Computed values

We ran revPBE on AuCu2 (P-3m1) and found that its volume is 15 Å3/atom.

When Co2Ni3Si10 (Immm) (ε_[100] = -1.5%, uniaxial) is calculated with PBEsol, the volume is 13 Å3/atom.

When Sr2HfTiO6 (P4/mmm) is calculated with PBE, the volume is 13 Å3/atom.

When GeBiSb3Se7 (P3m1) is calculated with LDA, the volume is 25 Å3/atom.

When TaWN2 (Pmm2) (-1.5% biaxial strain in the (100) plane) is calculated with PET-OMat-S (machine-learned potential), the volume is 10 Å3/atom.

When ScBi2FeO6 (R3) (-1.5% uniaxial strain along [0001]) is calculated with PBEsol (remark: not the ground state), the volume is 13 Å3/atom.

We ran PBE on CuGaSSe (Cc) (+1.5% (001) biaxial strain) and found that its volume is 21 Å3/atom.

We ran BLYP on δ-TiH2 (1.5 GPa) and found that its volume is 7 Å3/atom. Measurements on TiH2 (Fm-3m) at ambient pressure find a volume of 7.42 Å³/atom (diffraction).

When InAlSbAs (R3m) is calculated with PET-MAD-S 1.6 (machine-learned potential), the volume is 29 Å3/atom.

When GaAlP2 (P-4m2) is calculated with SevenNet-0 (machine-learned potential), the volume is 21 Å3/atom.

We ran r2SCAN+rVV10 on Ga2Al4N3Sb3 (P3m1) (0.5 GPa) and found that its volume is 17 Å3/atom.

When ZnO (P63/mmc) is calculated with PBE+D3(BJ), the volume is 14 Å3/atom. When ZnO (P63mc) is measured, the volume is 11.90 Å³/atom (298 K, diffraction).

We ran SevenNet-l3i5 (machine-learned potential) on TiRh (P4/nmm) and found that its volume is 15 Å3/atom. Measurements on TiRh (P4/mmm) find a volume of 14.60 Å³/atom (diffraction).

We ran optB88-vdW on Li2PdGa (F-43m) and found that its volume is 14 Å3/atom.

We ran PBEsol on C15 CaAl2 (Fd-3m) (at 1 GPa) and found that its volume is 21 Å3/atom. When CaAl2 (Fd-3m) at ambient pressure is measured, the volume is 21.49 Å³/atom (diffraction).

When vacancy-ordered double perovskite Cs2TeCl6 (3 GPa) is calculated with PBE, the volume is 29 Å3/atom. When Cs2TeCl6 (Fm-3m) at ambient pressure is measured, the volume is 31.65 Å³/atom (diffraction).

We ran LDA on Mg3Ga2O5Cl2 (I4/mmm) and found that its volume is 13 Å3/atom.

When CdHgZn2Te4 (Cm) is calculated with PBE, the volume is 33 Å3/atom.

We ran GFN1-xTB (tight binding) on BN (Fmm2) (+1.2% (010) biaxial strain) and found that its volume is 9 Å3/atom. In experiments on unstrained BN (F-43m), the volume is 5.91 Å³/atom (diffraction).

When CuAu-ordered GaAlAs2 (P-4m2) (-0.5% biaxial strain in the (001) plane) is calculated with GFN1-xTB (tight binding), the volume is 23 Å3/atom.

We ran PBEsol on CsCuO2 (Cmcm) (-0.75% (001) biaxial strain) and found that its volume is 21 Å3/atom. Experimentally, unstrained CsCuO2 (Cmcm) has a volume of 21.59 Å³/atom (diffraction).

We ran PBE+D3(BJ) on W3MoS3Se5 (P3m1) (-3.6% (0001) biaxial strain) and found that its volume is 18 Å3/atom.

When rutile-type ZrO2 is calculated with PBEsol, the volume is 13 Å3/atom. Measurements on ZrO2 (P21/c) find a volume of 11.73 Å³/atom (298 K, diffraction).

When hexagonal BaTiO3 (P63/mmc) (-3% (0001) biaxial strain) is calculated with MACE-MPA-0 (machine-learned potential), the volume is 13 Å3/atom. In experiments on unstrained BaTiO3 (P63/mmc), the volume is 13.21 Å³/atom (296 K, diffraction).